Computed values

Compound & Symmetry & Case & Functional & Cell volume per atom [Å3/atom] & observed \\
\hline
AgInBi & Imm2 & - & DFT (r2SCAN) & 25.1 & - \\
Nb4C3N & Pm-3m & - & DFT (PBEsol) & 10.9 & - \\
fcc palladium & - & - & DFT (r2SCAN) & 15.0 & volume = 14.75 Å³/atom (diffraction) \\
Co$_{3}$Fe & P4/mmm & - & MEAM (force field) & 11.3 & - \\
BaBr$_{6}$Cs$_{4}$ & R$\bar{3}$c & +2.4% uniaxial strain along [11-20] & PET-MAD-S 1.6 (machine-learned potential) & 46.3 & - \\
GaInN$_{2}$ & P4/mmm & - & DFT (PBEsol) & 11.2 & - \\
Na8InHg3Pb4 & P-6m2 & +1.5% biaxial strain in the (0001) plane & PET-MAD-S 1.6 (machine-learned potential) & 29.8 & - \\
Al$_{3}$Zn$_{2}$ & C2/m & -1% biaxial strain in the (100) plane & DFT (PBEsol) & 15.4 & - \\
rock-salt TiN & Fm-3m & +2% uniaxial strain along [001] & r²SCAN+D3(BJ)-ATM & 9.5 & unstrained TiN (Fm-3m): volume = 9.49 Å³/atom (diffraction) \\
HfSi3C4 & P3m1 & - & SevenNet-0 (machine-learned potential) & 11.7 & - \\
CdHgTe$_{3}$Zn & P3m1 & - & PET-OMat-S (machine-learned potential) & 34.2 & - \\
Sb$_{7}$Sn & R3m & +1% uniaxial strain along [11-20] & DFT (PBE) & 31.7 & - \\
RbSe$_{6}$Te$_{2}$ & R$\bar{3}$m & at 1 GPa & DFT (r2SCAN) & 33.9 & - \\
MgInAlO4 & R3m & at 1.5 GPa & DFT (PBEsol) & 11.1 & - \\
NaCl-type strontium selenide & - & - & DFT (PBEsol) & 29.9 & volume = 30.23 Å³/atom (diffraction) \\
HfZr & Cmmm & - & r²SCAN+rVV10 & 22.3 & - \\